Computed values

| crystal | symmetry | system | theory | remark | highest optical phonon frequency at Γ [1/cm] | experiment |
|---|---|---|---|---|---|---|
| rhombohedral MgGeN₂ | R3̄m | - | vdW-DF-C09 | without LO-TO splitting | 660 | - |
| trigonal ordered CdSe₀.₅Te₀.₅ | P3m1 | - | PET-MAD-S 1.6 (machine-learned potential) | without LO-TO splitting | 169 | - |
| cubic ordered CdSe₀.₂₅S₀.₇₅ | P4̄3m | - | DFT-PBEsol | without LO-TO splitting | 277 | - |
| HAlO2 | Pmmn | - | PBE+D3(BJ) | without LO-TO splitting | 3752 | HAlO2 (boehmite, orthorhombic, Cmc21): highest zone-centre phonon = 3290 cm⁻¹ (powder, 300 K, FTIR) |
| rhombohedral Mg₂Ni₃Ga intermetallic | R3̄m | - | SevenNet-l3i5 (machine-learned potential) | without LO-TO splitting | 328 | - |
| YGaN2 | I41/amd | on the lattice of YScN2 | PET-OMat-S+D3(BJ) (machine-learned potential) | without LO-TO splitting | 479 | - |
| α-Rh₂O₃ | - | - | SevenNet-0+D3(BJ) (machine-learned potential) | without LO-TO splitting | 517 | - |
| orthorhombic MnNiAs (manganese nickel arsenide) | Pmm2 | - | MACE-MPA-0 (machine-learned potential) | without LO-TO splitting | 254 | - |
| Sb₂SeTe₂ | - | 2D form, +3.6% biaxial strain in its plane | PET-OMat-S (machine-learned potential) | without LO-TO splitting | 158 | - |
| tetragonal ordered NaTa₀.₅Nb₀.₅O₃ | P4/mmm | - | DFT-PBE | without LO-TO splitting | 856 | - |
| cubic InBi intermetallic | Fm3̄m | - | DFT-r2SCAN | without LO-TO splitting | 89 | - |
| LaYO3 | P3m1 | at 7.5 GPa | DFT-PBEsol | without LO-TO splitting | 514 | - |
| orthorhombic PdNiZn₂ intermetallic | Pmmm | +2.4% shear strain between [100] and [001] | PET-OMat-S (machine-learned potential) | without LO-TO splitting | 222 | - |
| monoclinic CuZn₅O₆ (copper zinc oxide) | Cm | - | MACE-MPA-0 (machine-learned potential) | without LO-TO splitting | 501 | - |
| tetragonal ordered Hf₀.₅Zr₀.₅O₂ | P4̄m2 | +1.6% biaxial strain in the (110) plane | DFT-PBEsol | without LO-TO splitting | 646 | - |
| alpha-GeTe | R3m | +1.5% biaxial strain in the (0001) plane | PET-OMAD-S (machine-learned potential) | without LO-TO splitting | 97 | unstrained GeTe (rhombohedral ferroelectric, R3m): highest zone-centre phonon = 127 cm⁻¹ (Raman scattering) |
| orthorhombic GeHf₂O₆ | C222 | - | DFT-PBE | without LO-TO splitting | 958 | - |
| monoclinic Ti₅WC₃ (titanium tungsten carbide) | Cm | - | GFN1-xTB (tight binding) | without LO-TO splitting | 646 | - |
| ordered GaTe₀.₅Se₀.₅ | - | 2D form, +4.5% uniaxial strain along a shortest lattice vector, other dimensions held | DFT-PBE | without LO-TO splitting | 274 | - |
| rhombohedral ordered Ga₀.₈₇₅Al₀.₁₂₅Sb₀.₂₅As₀.₇₅ | R3 | - | GFN1-xTB (tight binding) | without LO-TO splitting | 331 | - |
| SnSi5 | P3m1 | - | DFT (LDA) | without LO-TO splitting | 494 | - |
| tetragonal Rb₂CaSnBr₆ (rubidium calcium tin bromide) | P4/mmm | - | PET-OMat-S (machine-learned potential) | without LO-TO splitting | 191 | - |
| orthorhombic SnSi₂Ge₃ | Imm2 | +2.4% biaxial strain in the (001) plane | DFT-PBE | without LO-TO splitting | 368 | - |
| tetragonal ordered W₀.₅Mo₀.₅O₃ | P4cc | -0.5% biaxial strain in the (100) plane | DFT-PBEsol | without LO-TO splitting | 1037 | - |